First-principles data

r2SCAN+U+rVV10 predicts that triclinic CuAl2Si4O12 (space group #2) (remark: the magnetic order is undecided) has a net spin moment of 0.1 μB per atom. DFT-r2SCAN gives monoclinic Ca5Ti2N6 (space group #12) a calculated energy gap of 2.3 eV. the study of adsorption in HSE06+D4 (starting from r2SCAN+rVV10's structures) predicts that the (010) surface of Ca3GeI2 (space group C2/m) has an E_ads of CO (HSE06+D4) of -1.98 eV. a Pourbaix diagram (r2SCAN, with tabulated energies of ions and oxides) gives tetragonal Ta3Ru (space group #129) (pH: 7) an aqueous decomposition free energy ΔG_pbx at 0 V and pH 7 of 2.52 eV per atom, a fraction of atoms, not counting oxygen and hydrogen, that pass into solution or the gas phase at pH 7 and a potential of 0 V of 0.00 % and a volume ratio of oxygen-containing solid products to the parent phase at pH 7 and 0 V of 1.9. DFT-r2SCAN gives Mn2Os3Si (space group Cmcm) a density of 14.98 g/cm³, an energy relative to the most stable decomposition products of 6 meV per atom, an atomization energy per atom of 6.12 eV per atom and a density of states at the Fermi energy of 0.33 per eV per atom. DFT-r2SCAN predicts that the (10-14) surface of Sc2InS (space group R-3m) has an E_surf of 0.8 J m⁻². DFT-r2SCAN gives Ca4MgTe3Se2 (space group C2/m) a density of 4.18 g/cm³, an energy relative to the most stable decomposition products of 60 meV per atom and an atomization energy per atom of 4.05 eV per atom. DFT-HSE06 gives alpha-NaAlO2 a calculated lowest direct bandgap of 6.84 eV, a density of 3.62 g/cm³ and an energy relative to the most stable decomposition products of 46 meV per atom. Experimentally, it has a density of 3.61 g/cm³ (α-NaFeO2 type, high-pressure form, synthesised at 110 kbar and 900 C). DFT-HSE06 gives trigonal BiSbO3(SeO4) (space group #147) a calculated energy gap of 3.9 eV. DFT-r2SCAN predicts that rhombohedral ScHf6Sn2N6 (space group #166) has a density of 11.47 g/cm³, an energy relative to the most stable decomposition products of 62 meV per atom, an atomization energy per atom of 6.74 eV per atom and a density of states at the Fermi energy of 0.28 per eV per atom. r2SCAN+rVV10 gives cubic TiPtSi (space group #216) a density of 8.97 g/cm³, an energy relative to the most stable decomposition products of 35 meV per atom and an atomization energy per atom of 6.32 eV per atom. r2SCAN+rVV10 predicts that triclinic LiGdMg2(BF4)8 (space group #2) has an atomic volume of 11 Å^3/atom. DFT-r2SCAN predicts that rhombohedral Hf3O(10-10) (space group #167) has an E_surf of 2.1 J m⁻². r2SCAN+rVV10 gives cubic CuAl4Ge4P7 (space group #216) a density of 3.44 g/cm³ and an atomization energy per atom of 4.09 eV per atom. DFT-HSE06 gives Na2H4TeO6 (space group C2/m) a calculated lowest direct bandgap of 5.21 eV. DFT-r2SCAN gives tetragonal RaLa9Ge2S8 (space group #129) a density of 5.62 g/cm³, an energy relative to the most stable decomposition products of 39 meV per atom, an atomization energy per atom of 5.54 eV per atom and a density of states at the Fermi energy of 0.40 per eV per atom.